Simulation summary

In the lab, unstrained CuSe (hexagonal CuSe, P63/mmc) shows a highest zone-centre phonon of 262 cm⁻¹ (powder, micro-Raman spectroscopy). When CuSe (space group Pmmn) (in the unit cell of CuTe) is calculated with rVV10 (remark: without LO-TO splitting), the maximum zone-center phonon frequency (no LO-TO splitting) is 201 cm-1.
When BiCs$_2$LaS$_4$ (space group P2/m) is calculated with PBEsol (remark: without LO-TO splitting), the maximum zone-center phonon frequency (no LO-TO splitting) is 252 cm-1.
We ran r2SCAN on Au$_2$O$_4$SiZn (space group I$\bar{4}$) (in the unit cell of Ag$_2$ZnSiO$_4$) (remark: without LO-TO splitting) and found that its maximum zone-center phonon frequency (no LO-TO splitting) is 893 cm-1.
We ran MACE-MPA-0 (machine-learned potential) on Br$_4$I$_2$Na$_2$Te (space group I4/m) (remark: without LO-TO splitting) and found that its maximum zone-center phonon frequency (no LO-TO splitting) is 153 cm-1.
When InAsO2 (space group R-3m) (on the lattice of InScO2) is calculated with SevenNet-l3i5 (machine-learned potential) (remark: without LO-TO splitting), the maximum zone-center phonon frequency (no LO-TO splitting) is 537 cm-1.
We ran PBEsol on AlIr$_3$Pb$_2$ (space group P4/mmm) (in the unit cell of Ir$_3$Ga$_2$Al) (remark: without LO-TO splitting) and found that its maximum zone-center phonon frequency (no LO-TO splitting) is 408 cm-1.
We ran r2SCAN on Ca$_2$Cl$_6$CsNa (space group R3) (in the unit cell of NaSr$_2$CsCl$_6$) (remark: without LO-TO splitting) and found that its maximum zone-center phonon frequency (no LO-TO splitting) is 230 cm-1.
We ran MACE-MPA-0 (machine-learned potential) on Y3HfAl8 (space group P3m1) (remark: without LO-TO splitting) and found that its maximum zone-center phonon frequency (no LO-TO splitting) is 362 cm-1.
We ran PBEsol on Al$_3$Au$_5$ (space group P4/mmm) (remark: without LO-TO splitting) and found that its maximum zone-center phonon frequency (no LO-TO splitting) is 296 cm-1.
When Cd$_2$S$_3$TeZn$_2$ (space group R3m) (under biaxial strain of -3% in the (0001) plane, other dimensions fixed) is calculated with r2SCAN (remark: without LO-TO splitting), the maximum zone-center phonon frequency (no LO-TO splitting) is 352 cm-1.
When RbK2P (space group Fm-3m) is calculated with PET-MAD-S 1.6 (machine-learned potential) (remark: without LO-TO splitting), the maximum zone-center phonon frequency (no LO-TO splitting) is 140 cm-1.
We ran PBEsol on In5AlAs3Bi3 (space group P3m1) (remark: without LO-TO splitting) and found that its maximum zone-center phonon frequency (no LO-TO splitting) is 334 cm-1.
When PdTeY$_2$ (space group R$\bar{3}$m) is calculated with r2SCAN (remark: without LO-TO splitting), the maximum zone-center phonon frequency (no LO-TO splitting) is 161 cm-1.
We ran PBEsol on Hg$_2$Pb$_2$S$_3$Se (space group R$\bar{3}$m) (remark: without LO-TO splitting) and found that its maximum zone-center phonon frequency (no LO-TO splitting) is 217 cm-1.
We ran PBEsol on CaLa$_2$O$_6$Sn (space group R$\bar{3}$) (remark: without LO-TO splitting) and found that its maximum zone-center phonon frequency (no LO-TO splitting) is 627 cm-1.
We ran PET-MAD-S 1.6 (machine-learned potential) on AgSe$_2$Y (space group P$\bar{4}$2$_1$m) (remark: without LO-TO splitting) and found that its maximum zone-center phonon frequency (no LO-TO splitting) is 202 cm-1.
We ran r2SCAN on Hg$_4$Mg$_2$SSe$_5$ (space group Cm) (under biaxial strain of +1.5% in the (100) plane, other dimensions fixed) (remark: without LO-TO splitting) and found that its maximum zone-center phonon frequency (no LO-TO splitting) is 320 cm-1.
When Hg$_2$MgS$_6$Zn$_3$ (space group P3m1) (external pressure of 2 GPa) is calculated with HSE06 (remark: without LO-TO splitting), the maximum zone-center phonon frequency (no LO-TO splitting) is 400 cm-1.
When AlBP$_2$ (space group P$\bar{4}$m2) ((001) plane strained biaxially by +1%) is calculated with PBEsol (remark: without LO-TO splitting), the maximum zone-center phonon frequency (no LO-TO splitting) is 657 cm-1.
We ran r2SCAN+D3(BJ) on S$_3$Se$_2$TeTi$_3$ (space group R3) (external pressure of 2 GPa) (remark: without LO-TO splitting) and found that its maximum zone-center phonon frequency (no LO-TO splitting) is 371 cm-1.
When Cl$_3$InTl (space group R3) ((0001) plane strained biaxially by +1.5%) is calculated with PBEsol (remark: without LO-TO splitting), the maximum zone-center phonon frequency (no LO-TO splitting) is 248 cm-1.
When PbSnTe$_3$Tl$_2$ (space group Cm) is calculated with PBEsol (remark: without LO-TO splitting), the maximum zone-center phonon frequency (no LO-TO splitting) is 138 cm-1.
When AsCo$_2$S$_2$Sb (space group P2$_1$) (+3% [001] uniaxial strain) is calculated with PBEsol (remark: without LO-TO splitting), the maximum zone-center phonon frequency (no LO-TO splitting) is 378 cm-1.
We ran PBEsol on BePbSSe (space group R3m) (remark: without LO-TO splitting) and found that its maximum zone-center phonon frequency (no LO-TO splitting) is 578 cm-1.